Simulation summary

MnBaO₃ in Pm-3m
functional: r2SCAN+U
site magnetic moment (max.): 2.60 Bohr magnetons
saturation magnetization: 0.00 T
energy change from FM to the most stable non-FM ordering: -25 meV per magnetic atom
experiment: MnBaO3 (P63/mmc): ordered moment 1.31 μB (for Mn, 1.7 K, neutron powder diffraction)